Simulation summary

Q: What does r2SCAN give for SrPd6Ga12 in R-3m?
A: The reflection dip wavelength λ_dip is 740 nm and the reflectance at the dip minimum is 62 %.

Task: estimate the r2SCAN+rVV10 result for Ba2Bi2S5 in C2/m.
Answer: dE_g/dP -44.3 meV/GPa, calculated change in band gap per unit volumetric strain 2.30 eV, calculated direct band gap deformation potential ∂Eg,dir/∂ln V 0.79 eV and bulk modulus of elasticity 51.9 GPa

Task: estimate the r2SCAN result for ZnB9N in R-3m.
Answer: average Bader volume per Zn atom 10.8 Å3, average Bader volume per B atom 7.0 Å3 and average Bader volume per N atom 12.0 Å3

Q: What does r2SCAN give for GdPdAl in P-62m?
A: The DOS(EF) is 0.55 per eV per atom.

Q: What does r2SCAN give for Sr3Au2In7 in R-3m?
A: The average QTAIM charge of Sr is 1.33 e, the average QTAIM charge of Au is -0.97 e and the average QTAIM charge of In is -0.29 e.

Task: estimate the r2SCAN result for Nb2WCr in P4/mmm.
Answer: Nb 4d PDOS at EF (states/eV/Nb atom) 0.49, W 5d PDOS at EF (states/eV/W atom) 0.43 and Cr 3d PDOS at EF (states/eV/Cr atom) 1.07

Task: estimate the r2SCAN result for DyPtIn in P-62m.
Answer: bare conduction-electron plasma energy Ep 3.91 eV, smallest principal value of unscreened ħω_p 3.15 eV, energy of the lowest plasmon mode 14.18 eV, total solar absorptance of an opaque surface 46 %, daylight transmittance of a 10 nm film 25 % and energy width ΔE of the hyperbolic window 0.00 eV

Task: estimate the r2SCAN result for NbCrCo in Imma.
Answer: bare conduction-electron plasma energy Ep 3.42 eV, smallest principal value of unscreened ħω_p 3.21 eV, energy of the lowest plasmon mode 9.87 eV, total solar absorptance of an opaque surface 37 %, daylight transmittance of a 10 nm film 12 % and energy width ΔE of the hyperbolic window 0.00 eV

Q: What does r2SCAN+rVV10 give for CaYBi in I4/mmm?
A: The logarithmic volume derivative of the magnetic moment is 0.09 and the bulk modulus of elasticity is 41.7 GPa.

Q: What does r2SCAN give for Pd9Sn2Sb in P4/mmm?
A: The volume per atom is 16.1 Å³ per atom.

Q: What does r2SCAN+rVV10 give for CsNaBi in P-1?
A: The volume per atom is 42.2 Å³ per atom.

Task: estimate the r2SCAN+rVV10 shifted to the HSE06 gap result for Ag2AtF·H2O in P2_1.
Answer: refractive index at 589 nm normal to the ab plane 2.19, refractive index at 589 nm for light polarized along b 2.61 and na(589 nm) 2.84

Q: What does r2SCAN give for Ti8Co2Bi in C2/m?
A: The number of 3d electrons per titanium atom in filled states is 3.0, the Ti 3d-band center vs. EF (occupied states) is -1.59 eV, the number of 3d electrons per cobalt atom in filled states is 7.9, the Co 3d-band center vs. EF (occupied states) is -2.30 eV, the number of 6s electrons per bismuth atom in filled states is 1.7 and the Bi 6s-band center vs. EF (occupied states) is -12.00 eV.

Q: What does r2SCAN give for Li4Cu2GaGe in P-4m2?
A: The imaginary part of the interband dielectric function at 3 eV is 1.8 and the imaginary part of the interband dielectric function at 5 eV is 8.0.

Task: estimate the r2SCAN result for CuAg2Zn4 in C2/m.
Answer: electric field gradient Vzz at Cu -1.84 ×10²¹ V/m², EFG asymmetry (Cu) 0.49, magnitude of e²qQ/h at the Cu site 9.77 MHz, max. NQR freq. (Cu) 5.08 MHz, electric field gradient Vzz at Ag 4.25 ×10²¹ V/m² and EFG asymmetry (Ag) 0.91

Task: estimate the r2SCAN result for K3Sr2BiO6 in C2/m.
Answer: electron effective mass 0.58 m0

Q: What does r2SCAN give for BaIrIn4 in Pmma?
A: The volume per atom is 25.6 Å³ per atom.
In the lab, BaIrIn4 (Pmma) shows a volume of 25.03 Å³/atom (273 K, diffraction).

Q: What does r2SCAN give for LiFe6Ge4 in R-3m?
A: The imaginary part of the interband dielectric function at 0.5 eV is 59, the imaginary part of the interband dielectric function at 0.75 eV is 41, the imaginary part of the interband dielectric function at 1 eV is 36, the imaginary part of the interband dielectric function at 1.25 eV is 29, the imaginary part of the interband dielectric function at 1.5 eV is 27 and the imaginary part of the interband dielectric function at 2 eV is 22.

Q: What does r2SCAN+rVV10 give for NdH2Br in R-3m?
A: The volume per atom is 17.3 Å³ per atom.

Task: estimate the r2SCAN result for SrLa5In6 in Immm.
Answer: mean interband ε″ (800–2500 nm) 33

Q: What does r2SCAN+rVV10 give for ZnGa2Br8 in C2/m?
A: The formation energy is -0.93 eV atom⁻¹.

Task: estimate the r2SCAN result for Y2CoPt in Pmc2_1.
Answer: Y 4d PDOS at EF (states/eV/Y atom) 0.57, Co 3d PDOS at EF (states/eV/Co atom) 0.54 and Pt 5d PDOS at EF (states/eV/Pt atom) 0.13

Task: estimate the r2SCAN+rVV10 result for Nb3Ir2Se10 in P-1.
Answer: number of 5d electrons per iridium atom in filled states 7.6, Ir 5d-band center vs. EF (occupied states) -3.31 eV, number of 4d electrons per niobium atom in filled states 4.0, number of 4p electrons per selenium atom in filled states 4.3 and Se 4p-band center vs. EF (occupied states) -3.31 eV

Q: What does r2SCAN+U give for huntite-type TbFe3(BO3)4?
A: The average QTAIM charge of Tb is 2.29 e, the average QTAIM charge of Fe is 2.02 e, the average QTAIM charge of B is 2.42 e and the average QTAIM charge of O is -1.50 e.